First-principles data

rutile TiO2 (P42/mnm), +2% uniaxial strain along [001], other dimensions held by GFN1-xTB (tight binding) (remark: without LO-TO splitting) -> highest-frequency Γ mode without LO–TO splitting 654 cm-1 [lab value: unstrained TiO2 (rutile, P42/mnm): highest zone-centre phonon 826 cm⁻¹ (Raman-active B2g mode)]
Zn3Cd4Se7 (Imm2) by Stillinger-Weber (force field) (remark: without LO-TO splitting) -> highest-frequency Γ mode without LO–TO splitting 323 cm-1
WS2, 2D form, biaxial strain ε∥ = -0.75% by Stillinger-Weber (force field) (remark: without LO-TO splitting) -> highest-frequency Γ mode without LO–TO splitting 486 cm-1
InZn2Sc3O8 (Cm) by MACE-MPA-0 (machine-learned potential) (remark: without LO-TO splitting) -> highest-frequency Γ mode without LO–TO splitting 640 cm-1
NbLi2PO6 (R3) by PBEsol (remark: without LO-TO splitting) -> highest-frequency Γ mode without LO–TO splitting 790 cm-1
Sn4GeSiO8 (P3m1) by SevenNet-l3i5 (machine-learned potential) (remark: without LO-TO splitting) -> highest-frequency Γ mode without LO–TO splitting 837 cm-1
ZrTe2, 2D form, biaxial strain ε∥ = +1.5% by PBE (remark: without LO-TO splitting) -> highest-frequency Γ mode without LO–TO splitting 205 cm-1
Al2CuNi (P4/mmm), under biaxial strain of +1.2% in the (001) plane by MACE-MPA-0 (machine-learned potential) (remark: without LO-TO splitting) -> highest-frequency Γ mode without LO–TO splitting 336 cm-1
wurtzite Si0.5Ge0.5, (0001) biaxial strain, ε∥ = +3%, ε⊥ = 0 by LDA (remark: without LO-TO splitting) -> highest-frequency Γ mode without LO–TO splitting 389 cm-1 [lab value: Si0.5Ge0.5 (diamond-type random alloy, Fd-3m): highest zone-centre phonon 490 cm⁻¹ (film, 300 K, Raman scattering)]
fluorite CdF2 (Fm-3m) by rev-vdW-DF2 (remark: without LO-TO splitting) -> highest-frequency Γ mode without LO–TO splitting 296 cm-1 [lab value: highest zone-centre phonon 315 cm⁻¹ (300 K, Raman scattering)]
Cd7Si (P4/mmm) by PBE (remark: without LO-TO splitting) -> highest-frequency Γ mode without LO–TO splitting 127 cm-1
Os (P63/mmc), +2% strain along [11-20], no Poisson relaxation by PBEsol (remark: without LO-TO splitting) -> highest-frequency Γ mode without LO–TO splitting 215 cm-1
Al2GaInP4 (P3m1), under biaxial strain of +3% in the (0001) plane by PET-OMat-S (machine-learned potential) (remark: without LO-TO splitting) -> highest-frequency Γ mode without LO–TO splitting 420 cm-1
AlCuRu (F-43m), (111) biaxial strain, ε∥ = +3%, ε⊥ = 0 by vdW-DF2 (remark: without LO-TO splitting) -> highest-frequency Γ mode without LO–TO splitting 219 cm-1
SnSrNa2S4 (I-42m) by PET-MAD-S 1.6 (machine-learned potential) (remark: without LO-TO splitting) -> highest-frequency Γ mode without LO–TO splitting 339 cm-1
Al2InGa3As6 (P31m) by MACE-MPA-0 (machine-learned potential) (remark: without LO-TO splitting) -> highest-frequency Γ mode without LO–TO splitting 338 cm-1
trigonal Te (P3121), +1.5% uniaxial strain along [11-20] by MACE-MPA-0+D3(BJ) (machine-learned potential) (remark: doubtful: it relaxed to a cell whose proportions differ from the given one's by over 8%; without LO-TO splitting) -> highest-frequency Γ mode without LO–TO splitting 97 cm-1 [lab value: unstrained Te (hexagonal (trigonal) tellurium, P3121): highest zone-centre phonon 141.1 cm⁻¹ (Raman)]
Sb2Te3, sheet by PET-OMAD-S+D3(BJ) (machine-learned potential) (remark: without LO-TO splitting) -> highest-frequency Γ mode without LO–TO splitting 184 cm-1
ordered Sr0.25Ca0.75F2 (Pm-3m), uniaxial strain ∥ [111]: +3% by PBEsol (remark: without LO-TO splitting) -> highest-frequency Γ mode without LO–TO splitting 388 cm-1
ordered Zr0.5Ti0.5S2 (P-3m1), under biaxial strain of +2.4% in the (0001) plane by MACE-MPA-0+D3(BJ) (machine-learned potential) (remark: without LO-TO splitting) -> highest-frequency Γ mode without LO–TO splitting 327 cm-1
SnCsI2Br (P4/mmm), under biaxial strain of +0.8% in the (001) plane by LDA (remark: without LO-TO splitting) -> highest-frequency Γ mode without LO–TO splitting 77 cm-1
ZnLaSrSbO6 (F-43m) by MACE-MPA-0+D3(BJ) (machine-learned potential) (remark: without LO-TO splitting) -> highest-frequency Γ mode without LO–TO splitting 780 cm-1
GeHfO4 (Cmmm) by PBE (remark: without LO-TO splitting) -> highest-frequency Γ mode without LO–TO splitting 783 cm-1
ordered InP0.5As0.5 (P-4m2), uniaxial strain ∥ [001]: +3% by PET-OMAD-S (machine-learned potential) (remark: without LO-TO splitting) -> highest-frequency Γ mode without LO–TO splitting 293 cm-1
SnI4 (P-43m) by r2SCAN+D3(BJ) (remark: without LO-TO splitting) -> highest-frequency Γ mode without LO–TO splitting 204 cm-1
YBiO3 (Pmm2) by PBE+D3(BJ) (remark: without LO-TO splitting) -> highest-frequency Γ mode without LO–TO splitting 529 cm-1
PtRh (R-3m), under biaxial strain of -1.6% in the (0001) plane by PBEsol (remark: without LO-TO splitting) -> highest-frequency Γ mode without LO–TO splitting 233 cm-1
SnZnLi2S4 (Pmn21) by MACE-MPA-0 (machine-learned potential) (remark: without LO-TO splitting) -> highest-frequency Γ mode without LO–TO splitting 389 cm-1
B2 RhFe by PBEsol (remark: without LO-TO splitting) -> highest-frequency Γ mode without LO–TO splitting 198 cm-1
ordered InTe0.5Se0.5 (R3m) by PET-MAD-S 1.6+D3(BJ) (machine-learned potential) (remark: without LO-TO splitting) -> highest-frequency Γ mode without LO–TO splitting 218 cm-1
MnPtNi2 (P2/m) by SevenNet-0 (machine-learned potential) (remark: without LO-TO splitting) -> highest-frequency Γ mode without LO–TO splitting 258 cm-1
Ba2SrZr3O9 (Pmm2) by MACE-MPA-0 (machine-learned potential) (remark: without LO-TO splitting) -> highest-frequency Γ mode without LO–TO splitting 765 cm-1